Simulation summary

Ir1 Mn3 (space group I4/mmm, no. 139), biaxial ε<sub>∥</sub> = +2.4%, (001) plane / PBEsol / density of states within about 0.2 eV of the Fermi level: 1.397 states/eV per atom / spin polarisation near the Fermi level: 6.15 % / largest spin moment on one atom: 0.648 μB / energy relative to the unstrained cell: 18.05 meV/atom / mean in-plane stress, positive in tension: 10.50 GPa [expt.: unstrained Ir1 Mn3 (L12 (AuCu3 type), Pm-3m): ordered moment = 2.6 μB (for Mn)]
L12 TiCo<sub>3</sub>, [111] axis strained uniaxially by -0.75% / EAM (force field) / energy relative to the unstrained cell: 0.499 meV/atom / uniaxial stress, positive in tension: -1.702 GPa
C2 Co6 Ga1 Mg1 (space group Fm-3m, no. 225), FM spin arrangement / PBEsol / formation energy: -0.16 eV/atom
La2 Lu1 Sn2 (space group Immm, no. 71), lattice fixed to that of La<sub>2</sub>ScSn<sub>2</sub> / PBEsol / density of states within about 0.2 eV of the Fermi level: 0.892 states/eV per atom / shear modulus (Hill average): 37.39 GPa / Young's modulus (Hill average): 94.51 GPa / Poisson's ratio (Hill average): 0.264 / longitudinal speed of sound in a polycrystal: 3.870 km/s / transverse speed of sound in a polycrystal: 2.192 km/s
Ag2 As1 Cs4 P1 (space group Amm2, no. 38), biaxial ε<sub>∥</sub> = +1.6%, (100) plane / PBEsol (remark: doubtful) / electron effective mass: 0.36 m_e
Ca2 Ni1 O6 Pt1 (space group P-3m1, no. 164) / CHGNet 0.3.0+D3(BJ) (machine-learned potential) / lowest optical phonon at the zone centre (negative if imaginary): -91.00 cm⁻¹
Ga1 Ni1 Ta1 (space group P-62m, no. 189), biaxial ε<sub>∥</sub> = -2%, (0001) plane / PET-OMat-S (machine-learned potential) / volume: 14.2 Å³/atom
Ta1 Ti5 (space group P-62m, no. 189), [0001] axis strained uniaxially by -1.2% / PBEsol / density of states within about 0.2 eV of the Fermi level: 1.485 states/eV per atom / energy relative to the unstrained cell: 1.428 meV/atom / uniaxial stress, positive in tension: -1.923 GPa
F6 Li2 Te1 (space group P-31m, no. 162), P-31m chemical order, 33% hetero-pairs / r2SCAN / electron effective mass: 3.15 m_e
Cr1 Cu2 N1 Zn1 (space group P4/mmm, no. 123) / PBEsol (remark: without LO-TO splitting) / highest zone-center phonon: 610 cm-1
Br5 Na3 Rb2 (space group C2/m, no. 12) / mTASK / electron effective mass: 0.42 m_e
Ge4 Hf1 V6 Zr1 (space group Amm2, no. 38) / PET-OMat-S (machine-learned potential) / bulk modulus: 156 GPa
h-BN (space group P63/mmc) / HSE06@PBE / calculated band gap: 4.81 eV [expt.: band gap = 5.96 eV (hexagonal, quasi-direct)]
In2Al2Se3Te (space group Pm) / rev-vdW-DF2 / formation energy: -0.54 eV/atom
ZnSnGePAs (space group P1) / PBEsol / lowest optical phonon at the zone centre (negative if imaginary): 58.64 cm⁻¹
CO2 (space group Pbcn), at 1 GPa / r²SCAN+D3(BJ) / volume: 13.1 Å³/atom [expt.: CO2 (Pa-3) at ambient pressure: volume = 14.82 Å³/atom (150 K, diffraction)]
Ag1 Ni1 Rh1 Ru3 (space group Amm2, no. 38) / PBEsol / density of states within about 0.2 eV of the Fermi level: 1.527 states/eV per atom
magnesium metasilicate post-perovskite (space group Cmcm, no. 63) / PBEsol / formation energy: -2.74 eV/atom [expt.: MgSiO3 (enstatite, Pbca): formation enthalpy = -1549 kJ/mol (298 K)]
InAlS2 (space group C2/c) / r2SCAN (remark: without LO-TO splitting) / highest zone-center phonon: 508 cm-1
2H-YCuO2 (space group P63/mmc) / r2SCAN / lattice constant a: 3.531 Å / lattice constant c: 11.37 Å / density: 4.991 g/cm³ / mean distance to the nearest neighbour: 1.933 Å / shortest distance from Cu to its first shell of neighbours: 1.816 Å / longest distance from Cu to its first shell of neighbours: 1.816 Å [expt.: a = 3.522, c = 11.42 Å (powder)]
TiSnTaS6 (space group R3), +1.6% biaxial strain in the (0001) plane, other dimensions held / rVV10 / density of states within about 0.2 eV of the Fermi level: 0.229 states/eV per atom / energy relative to the unstrained cell: 5.099 meV/atom / mean in-plane stress, positive in tension: 2.265 GPa
BaPdZn3 (space group Pm-3m), at 6 GPa / HSEsol / density of states within about 0.2 eV of the Fermi level: 0.356 states/eV per atom
Nb1 Rb3 Se3 Te1 (space group Cc, no. 9) / LDA (remark: doubtful: it includes the strain energy of another functional's geometry) / formation energy: -1.06 eV/atom
Ag1 Bi2 F8 (space group C2/m, no. 12), under 15 GPa pressure / mBEEF / calculated band gap: 0.00 eV